DFT results

## tetragonal Zn5S2Se3 (#119)
HISS results
computed band gap: 3.17 eV
experiment: ZnS0.4Se0.6 (alloy, F-43m): band gap = 2.83 eV (film, optical transmittance)

## rhombohedral CdHgZn3Se5 (#160)
DFT-r2SCAN results
formation energy: -0.68 eV/atom

## monoclinic Hf2ZrS2TeSe3 (#8)
HSE06+D3(BJ) results
computed band gap: 0.63 eV

## monoclinic lanthanum yttriate (#12)
DFT-HSE06 results
computed band gap: 5.48 eV

## α-Sr2VO4 (I4/mmm)
DFT-r2SCAN results
lowest optical phonon at the zone centre (negative if imaginary): 126.5 cm⁻¹

## hexagonal rhodium monoarsenide (#194), in the unit cell of RhSb
DFT-r2SCAN results
lowest optical phonon at the zone centre (negative if imaginary): -80.62 cm⁻¹

## tetragonal K3InI4 (#139)
DFT (LDA) results
volume: 39.4 Å³/atom

## trigonal SrCdSbH (#156)
DFT-HSE06 results
volume: 24.2 Å³/atom

## trigonal TaNb5S6 (#162), biaxially strained by +2% in the (0001) plane
MACE-MPA-0 (machine-learned potential) results
volume: 16.1 Å³/atom

## tetragonal RbKSe (#129)
DFT-r2SCAN results
remark: doubtful
hole mass (harmonic mean over directions): 1.745 m_e

## tetragonal GeSi5 (#119)
DFT (LDA) results
computed smallest direct gap: 0.508 eV

## orthorhombic ScMgLa2 (#25)
DFT-r2SCAN results
formation energy: 0.05 eV/atom

## trigonal In2GaAl3N6 (#156)
DFT-r2SCAN results
lattice constant a: 3.255 Å
lattice constant c: 15.99 Å
density: 5.256 g/cm³
mean distance to the nearest neighbour: 1.933 Å

## orthorhombic Ca2ZnNi2 (#71)
DFT-PBEsol results
density of states within about 0.2 eV of the Fermi level: 0.515 states/eV per atom
shear modulus (Hill average): 31.41 GPa
Young's modulus (Hill average): 81.58 GPa
Poisson's ratio (Hill average): 0.298
longitudinal speed of sound in a polycrystal: 4.804 km/s
transverse speed of sound in a polycrystal: 2.575 km/s

## γ-indium(II) selenide, at 4 GPa
rev-vdW-DF2 results
remark: without LO-TO splitting
highest zone-center phonon frequency: 235 cm-1
experiment: InSe (gamma (layered), R3m) at ambient pressure: highest zone-centre phonon = 227 cm⁻¹ (Raman)

## rhombohedral Hg5SSe3Te (#160)
DFT-PBEsol results
shear modulus (Hill average): 14.02 GPa
Young's modulus (Hill average): 38.46 GPa
elastic constant C11: 73.54 GPa
elastic constant C12: 40.05 GPa
elastic constant C13: 35.56 GPa
elastic constant C33: 81.01 GPa